With HSE06+D3(BJ), we obtain for C4H10N2Se4 (space group P21/c) a calculated bandgap energy of 0.00 eV. With HSEsol, we obtain for ordered SnS$_{0.5}$Se$_{1.5}$ (space group Pmm2) a calculated bandgap energy of 0.00 eV. Calculations on CdGaPSe (space group R3m) with GW (G0W0@r²SCAN) yield a calculated bandgap energy of 1.63 eV. Calculations on Gd3SbO3 (space group C2/m) (at 20 GPa) with DFT (PBEsol) (remark: not the ground state) yield a calculated bandgap energy of 0.16 eV. Calculations on Hf2SSeTe2 (space group Pmm2) (at 1.5 GPa) with HSEsol yield a calculated bandgap energy of 0.00 eV. With DFT-LDA, we obtain for ZnPb$_2$O$_2$Cl$_2$ (space group C2/m) (+3% biaxial strain in the (001) plane) a calculated bandgap energy of 2.20 eV. With AM05+SOC, we obtain for Hg$_3$MnSe$_4$ (space group P$\bar{4}$3m) a calculated bandgap energy of 0.00 eV. With DFT (PBEsol), we obtain for BiAlB2O6 (space group C2) (+3.38% shear strain between [100] and [010]) a calculated bandgap energy of 4.10 eV. With MS-B86bl, we obtain for CdNiCu$_4$ (space group P4/mmm) (on the lattice of Pt4NiCd) a calculated bandgap energy of 0.00 eV. Calculations on ordered Cd$_{0.5}$Hg$_{0.5}$Se (space group R$\bar{3}$m) with HSE06 hybrid DFT yield a calculated bandgap energy of 0.00 eV. With N12-SX, we obtain for Al$_2$Ga$_4$As$_3$Sb$_3$ (space group P3m1) (-1.5% biaxial strain in the (0001) plane) a calculated bandgap energy of 0.52 eV. Calculations on Cu$_3$ZrS$_4$ (space group P$\bar{4}$3m) (on the lattice of ZrAg3S4) with DFT-LDA yield a calculated bandgap energy of 0.00 eV. Calculations on manganese selenate (space group Cmcm) (-2.25% biaxial strain in the (001) plane, other dimensions held) with r2SCAN meta-GGA (remark: doubtful) yield a calculated bandgap energy of 1.09 eV. With HSE06 hybrid DFT, we obtain for Al$_2$Ni$_2$PtCu (space group Amm2) a calculated bandgap energy of 0.00 eV. With HSE06 hybrid DFT, we obtain for MnAgO$_2$ (space group P$\bar{1}$) a calculated bandgap energy of 2.11 eV. In experiments on MnAgO2 (C2/m), the band gap is 1.43 eV (powder, indirect optical transition). Calculations on SnZrS$_3$Se (space group Cm) with rev-vdW-DF2 yield a calculated bandgap energy of 0.00 eV. With r2SCAN meta-GGA, we obtain for Ti$_6$ZrC$_2$N$_5$ (space group Cm) a calculated bandgap energy of 0.00 eV. Calculations on ordered Zr$_{0.75}$Ti$_{0.25}$Sb (space group P$\bar{6}$m2) (P-6m2 order with 50% unlike pairs) with r²SCAN+SOC yield a calculated bandgap energy of 0.00 eV. With DFT-LDA, we obtain for NiZr$_6$Se$_2$ (space group P$\bar{6}$2m) a calculated bandgap energy of 0.00 eV. With GW (G0W0@HSE06), we obtain for MoBa$_2$O$_5$ (space group I4mm) a calculated bandgap energy of 5.44 eV. Calculations on Pd$_6$SbTe$_2$ (space group I4mm) (-0.5% biaxial strain in the (001) plane) with MS-PBEl yield a calculated bandgap energy of 0.00 eV. Calculations on C$_6$N$_6$O$_3$ (space group P2$_1$/c) with HSE06+D3(BJ) yield a calculated bandgap energy of 5.21 eV. With r²SCAN+SOC, we obtain for Al$_2$Mn$_2$Si (space group P$\bar{3}$m1) a calculated bandgap energy of 0.00 eV. With LDA (VWN), we obtain for Ga$_2$Zn$_2$YLa (space group P$\bar{3}$m1) a calculated bandgap energy of 0.00 eV.